DFT (PBEsol) predicts that a (100)-oriented film of ReCoB (about 8 Å thick, with Au for the outermost Co) has an average nearest-neighbor distance ⟨dNN⟩ of 2.154 angstrom, a geometric thickness (center to center of the outermost atoms) of 8.194 angstrom and a substituent–host NN distance in the slab of 2.179 angstrom.

DFT (PBEsol) gives the tetragonal WMoGeSi3(1 1 0) surface (No. 99) (4.6 Å film) an average nearest-neighbor distance ⟨dNN⟩ of 2.525 angstrom, a z_max − z_min of the slab's atomic positions of 3.032 angstrom and a closest atom–atom distance of 2.490 angstrom.

PBE+D3(BJ) predicts that a sheet of Hf2ZrS6 (C2/m) (2 layers) has an orientationally averaged effective hole mass (harmonic average) of 0.259 m0.

vdW-DF-cx predicts that Ba2SrCaTi4O12 (I4/mmm) (remark: doubtful: it includes the strain energy of another functional's geometry) has an excess enthalpy over a mechanical mixture of P4/mmm BaSrTi2O6 and P4/mmm BaCaTi2O6 of 0.414 meV/atom.

In experiments on C (single-layer graphene, P63/mmc), the work function is 4.57 eV (monolayer). r2SCAN meta-GGA predicts that a two-dimensional structure of graphite (carbon) (No. 194) (3 layers) has a work function φ of 4.3 eV.

As measured, SnSSe (alloy, P-3m1) has a band gap of 1.59 eV (nanostructure, diffuse reflectance). HSE06 hybrid DFT predicts that As substituting for S (site 3 of 3) in SnSSe (P3m1) (1 in 12) has a calculated width of the largest electronic gap close to EF of 0.416 eV, a calculated energy separation between the highest filled and lowest empty states of 0.000 eV, a total spin magnetic moment of the cell of 1 μ_B and a largest single-site spin moment (m_max) of 0.269 μ_B.

DFT (PBE) predicts that a V_As^× center in zinc-blende indium monoarsenide (32-atom cell, In-rich) has an energy of formation of 2.1 eV.

SCAN predicts that α-wolfram has a D(E) averaged from about 0.2 eV below to about 0.2 eV above EF of 0.400 states/eV per atom and an average Fermi velocity of 9.124 10⁵ m/s.

HSE06 hybrid DFT predicts that the rhombohedral In3Al2P2As3(11-20) surface (No. 160) (8.3 Å film) has an ionization potential of 5.7 eV.

DFT (PBE) gives CuNi2O4 (Fd-3m) (remark: doubtful) a D(E) averaged from about 0.4 eV below to about 0.4 eV above EF of 0.546 states/eV per atom and a spin polarization near EF of 59.55 %.

AM05 predicts that InGa2Al2Sb2As3 (Cm) (remark: doubtful: it includes the strain energy of another functional's geometry) has a formation enthalpy of -0.2 eV per atom.

DFT (PBEsol) predicts that the t-hafnium(IV) oxide(1 0 0) surface (8.9 Å film) has an ionization potential of 5.1 eV.

DFT-LDA gives a sheet of WSeTe (R3m) (3 layers) a calculated direct band gap of 0.512 eV.

DFT (PBE) predicts that a (11-20) film of KYF4 (about 8 Å thick (on the ordered crystal's own axes), with Na for the outermost K) has an ionization potential of 7.9 eV.

PBE+D3(BJ) gives a V_Te^× center (site 3 of 4) in Td-tungsten(IV) telluride (24-atom cell, Te-rich) an energy of formation of 3.1 eV.

DFT (PBEsol) gives the orthorhombic Cd3SeTe2(1 0 0) surface (No. 44) (6.8 Å film) an ionization potential of 5.4 eV.

r2SCAN meta-GGA gives cubic YHfNi4 (No. 216) a calculated electronic band gap of 0.0 eV.

DFT (PBE) gives monoclinic In2AlPAs2 (No. 8) a me* of 0.04 m0.

In experiments on Co (Fm-3m), the mean surface energy is 1.95 J/m² (solid-vapour, near melting point). EAM (force field) predicts that the fcc cobalt metal(1 1 0) surface (8.7 Å film) has a surface energy σ of 2.6 J/m^2.

PET-OMat-S (machine-learned potential) gives Ca2MgCdN2I2 (Cmm2) a formation enthalpy of -0.7 eV per atom.

PBE0@PBE gives trigonal MgCdTe2 (No. 156) a calculated direct band gap of 2.798 eV.

HSE06 hybrid DFT predicts that a Cu_Zn center in orthorhombic CdZnO2 (No. 31) (1 in 8) has a calculated width of the largest electronic gap close to EF of 1.546 eV, a calculated energy separation between the highest filled and lowest empty states of 1.546 eV, a total spin magnetic moment of the cell of 1 μ_B and a largest single-site spin moment (m_max) of 0.759 μ_B.

r2SCAN meta-GGA gives the orthorhombic Ti2VC3(0 0 1) surface (No. 71) (4.5 Å film) (remark: doubtful: it includes the strain energy of another functional's geometry) a surface energy σ of 3.8 J/m^2.

DFT (PBEsol) predicts that cubic Cu3Ru (No. 221) has a formation enthalpy of 0.3 eV per atom.